formula; symmetry; system; functional; remark; result; lab value
2H-tungsten(IV) telluride; P6₃/mmc; -1.5% (0001) biaxial strain; LDA; -; calculated E_g 0.69 eV; WTe2 (1T', 6-layer polytype): band gap 0.06 eV (quantum spin Hall monolayer on bilayer graphene/6H-SiC, ARPES)
FeCoB2; Pmn21; -; LDA; -; "DOS near E_F (about ±0.2 eV) 0.656 states/eV per atom; spin polarization P close to the Fermi level -67.45 %; largest local magnetic moment (spin contribution) 1.039 μ_B"; -
CoFeMnNi; Pmmm; same cell size and shape as FeCoPdNi; GGA-PBE; -; net magnetic moment μ 1.67 μB/atom; unstrained CoFeMnNi (fcc, Fm-3m): saturation moment per atom 0.19 μB (as-cast, not at 0 K)
PbSe (lead monoselenide); P6₃/mmc; -; PET-MAD-S 1.6 (machine-learned potential); doubtful: it includes the strain energy of another functional's geometry; total energy with respect to the Cmcm structure -4.70 meV atom⁻¹; -
HfTe₂ (hafnium(IV) telluride); -; 2D sheet; GGA-PBE; -; DOS near E_F (about ±0.2 eV) 0.225 states/eV per atom; -
NiAs-type cobalt monoarsenide; -; -; r²SCAN; -; "DOS near E_F (about ±0.2 eV) 0.594 states/eV per atom; mean Fermi speed 5.081 10⁵ m/s"; -
KLaTiO4; P4/nmm; -; LDA; -; atomic volume 13.5 Å³ per atom; volume 14.20 Å³/atom (298 K, diffraction)
CuInS₂ (copper indium disulfide); P6₃/mmc; -; GGA-PBEsol; doubtful; hole effective mass (harmonic mean over directions) 0.723 m0; CuInS2 (roquesite, I-42d): hole mass 1.3 m_e (Hall effect)
LuNaO₆Zr₂; Fm3̄m; -; MACE-MPA-0 (machine-learned potential); -; "G_VRH 68.05 GPa; modulus of elasticity (Hill average) 179.7 GPa; C11 334.5 GPa; C12 83.14 GPa; C44 43.98 GPa; Poisson's ratio (Hill) 0.321"; -
RuS₄Ti; Cmmm; at 5 GPa; GGA-PBEsol; -; DOS near E_F (about ±0.2 eV) 0.611 states/eV per atom; -
AsPSe₂Te; -; 2D sheet, uniaxial ΔL/L_0 = +6% along the in-plane direction orthogonal to a shortest lattice vector; LAK; doubtful; electron affinity 4.52 eV; -
In₂O₂Te; I4/mmm; same cell size and shape as Bi₂O₂Te; r²SCAN; -; "avg. NN distance r_NN 2.502 Å; average nearest-neighbor distance at the 4-coordinate In site 2.234 Å"; -
ordered Hg₀.₅Cd₀.₅Se₀.₅Te₀.₅; R3m; -; Stillinger-Weber (force field); -; "C44 17.77 GPa; Poisson's ratio (Hill) 0.317; longitudinal acoustic velocity (polycrystalline average) 3.226 km/s; transverse elastic wave velocity in the polycrystal 1.671 km/s; Θ_D (elastic) 177.5 K"; -
O₈Si₃Ti; R3m; shear strain of +3.38% between the [0001] and [11̄00] directions; MACE-MPA-0 (machine-learned potential); -; "ΔE vs. the undeformed cell -2.368 meV atom⁻¹; τ_shear 1.127 GPa"; -
CSi3; P-4m2; -; Tersoff (force field); without LO-TO splitting; maximum zone-center phonon frequency (no LO-TO splitting) 870 cm^-1; -
Ag₂Mg₃Te₄; P4̄3m; -; PET-OMat-S (machine-learned potential); -; formation enthalpy -0.59 eV/atom; -
15R-carborundum; -; +1% (0001) biaxial strain; GFN1-xTB (tight binding); -; "hole effective mass (harmonic mean over directions) 0.878 m0; ΔE vs. the undeformed cell 3.407 meV atom⁻¹; half-trace of the in-plane stress tensor (compression negative) 4.754 GPa"; unstrained SiC (6H, P63mc): hole mass 1 m_e
ScNbO₄ (scandium orthoniobate); P4̄m2; -; revPBE; -; calculated direct gap E_g,dir 2.008 eV; ScNbO4 (monoclinic wolframite-type, P2/c): band gap 4.8 eV (powder, UV-vis diffuse reflectance)
Cs₂TiF₆ (cesium hexafluorotitanate(IV)); P3̄m1; same cell size and shape as Tl₂TiF₆; GGA-PBE; -; "avg. NN distance r_NN 2.145 Å; average nearest-neighbor distance at the 12-coordinate Cs site 3.105 Å"; -
Sc₂O₃ (scandium sesquioxide); R3̄c; -; GGA-PBE; -; "mass per unit volume 3.830 g/cm3; avg. NN distance r_NN 2.079 Å; lattice parameter a 5.372 Å; length of lattice vector c 14.35 Å; average nearest-neighbor distance at the 6-coordinate Sc site 2.147 Å"; Sc2O3 (Ia-3): density 3.9 g/cm³
AlGaO₃; R3m; -; TPSS; -; atomic volume 9.8 Å³ per atom; -
HNiSnSr; P4/nmm; +1.2% (100) biaxial strain; PET-OMat-S (machine-learned potential); -; "ΔE vs. the undeformed cell 1.158 meV atom⁻¹; half-trace of the in-plane stress tensor (compression negative) 0.688 GPa"; -
α-zirconium; -; under uniaxial strain of -1% in the [112̄0] direction; EAM (force field); -; frequency of the lowest Γ-point optical mode (negative values denote imaginary frequencies) 83.92 cm^-1; -
Nb₂O₈VW; Cmm2; -; LAK; -; net magnetic moment μ 0.24 μB/atom; -